Calculated properties

compound  symmetry  system  method  remark  result  measured
ScAs₃S₆  P1̄, #2  -  r²SCAN+rVV10  -  formation enthalpy -0.62 eV/atom  -
NbWCo2  C2/m  -  r2SCAN meta-GGA  -  volume 13.6 Å3/atom  -
vanadia (V₂O₅)  P2₁/c, #14  -  r²SCAN+rVV10  -  theoretical density 3.89 g/cm³; formation energy ΔEcp relative to the most competing phases 80 meV atom⁻¹; crystal binding energy relative to isolated atoms 5.84 eV/atom  V2O5 (Pmmn): cohesive energy = 5.56 eV per atom; V2O5 (shcherbinaite, Pmmn): density = 3.36 g/cm³ (synthetic)
AlIrO3  Pc  -  r2SCAN meta-GGA  the magnetic order is undecided  maximum local moment m_max 0.17 μ_B; saturation magnetic polarisation Js 0.02 T; abs(P(EF)) 0.00 %; energy advantage of parallel spin alignment over the best alternative arrangement 0.0 meV per magnetic atom  -
CrVF₇  Cm, #8  -  r²SCAN+U+rVV10  the magnetic order is undecided  total magnetic moment per atom 0.22 μ_B/atom  -
MnSe  P63mc  -  r2SCAN meta-GGA  -  energy of the lowest non-altermagnetic order relative to the lowest altermagnetic order -35.7 meV per magnetic atom  -
YCo4Al  Cccm  -  r2SCAN meta-GGA  -  total magnetic moment per atom 1.05 μ_B/atom  YCo4Al (alloy, P6/mmm): saturation moment per atom = 0.7 μB (4 K, magnetisation to 9 T)
CoMn2O5  Imma  -  r²SCAN+U  -  formation enthalpy -1.69 eV/atom  -
simple cubic barium bismuth oxide  -  -  r2SCAN meta-GGA  -  bulk modulus K 122 GPa  BaBiO3 (C2/m): bulk modulus = 157 GPa (high-pressure X-ray diffraction)
FeRu3  P63/mmc  double counting: fixed, bands: pbesol, kelvin: 600  PBEsol+DMFT at 600 K with a fixed double counting, paramagnetic  -  gap in the paramagnetic DMFT spectral function 0.0 eV; DMFT mass renormalization 1.39; DMFT electronic specific heat coefficient per formula unit 10.9 mJ/(mol K²); largest screened local moment along one axis from paramagnetic DMFT 0.53 μ_B; max. local √⟨m_z²⟩ (DMFT) 2.00 μ_B  -
tantalum(IV) oxide (TaO₂)  Immm, #71  reaction: anode_Li  the RPA on a reaction (on r²SCAN's orbitals, with some energies from r²SCAN+rVV10)  from its rivals  average potential for lithium uptake down to 0.05 V in the random phase approximation 0.97 V  -
Bi₂Sb₂TeSe₅  P1̄, #2  -  r²SCAN+rVV10  -  volume 30.4 Å3/atom  -
NaBaAlWO6  P4/nmm  -  r2SCAN meta-GGA  -  bulk modulus K 180 GPa  -
PtZrIrS5  Pm  -  r²SCAN+rVV10  -  volume 19.6 Å3/atom  -
AlRhZrO₅  Pc, #7  -  r2SCAN meta-GGA  -  formation enthalpy -2.67 eV/atom  -
Cu₂IrO₄  P2/m, #10  -  r²SCAN+rVV10  -  volume 10.8 Å3/atom  -
Ga2ReN3  P63/mmc  -  r2SCAN meta-GGA  -  maximum local moment m_max 0.22 μ_B; saturation magnetic polarisation Js 0.00 T; abs(P(EF)) 0.00 %  -
FeCoAl₂  P4/mmm, #123  (101)-oriented surface  r2SCAN meta-GGA  -  surface energy γ 2.45 J m⁻²  -
Ti₂MoFe₆  I4₁/amd, #141  -  r2SCAN meta-GGA  -  shear modulus G 97 GPa; Young modulus 242 GPa  -
Ti₃Al₂O  P4₁32, #213  -  PBEsol+DMFT at 600 K with a fixed double counting  -  percentage of magnetic-ion-derived states at the poorer edge of the DMFT gap Eg, reported as 0 if Eg is zero or set by a wide band 0.00 %  -
La₃AlO  Pm3̄m, #221  -  r²SCAN+rVV10  -  total magnetic moment per atom 0.00 μ_B/atom  -
Ru2IrO7  P42/mmc  -  r²SCAN+rVV10  -  formation enthalpy -0.77 eV/atom  -
MgHfPt₂Sb₂  R3m, #160  -  r²SCAN+rVV10  -  calculated bandgap energy 0.00 eV  -
Ta₂Ir₅Si  P4̄m2, #115  -  r2SCAN meta-GGA  -  volume 15.6 Å3/atom  -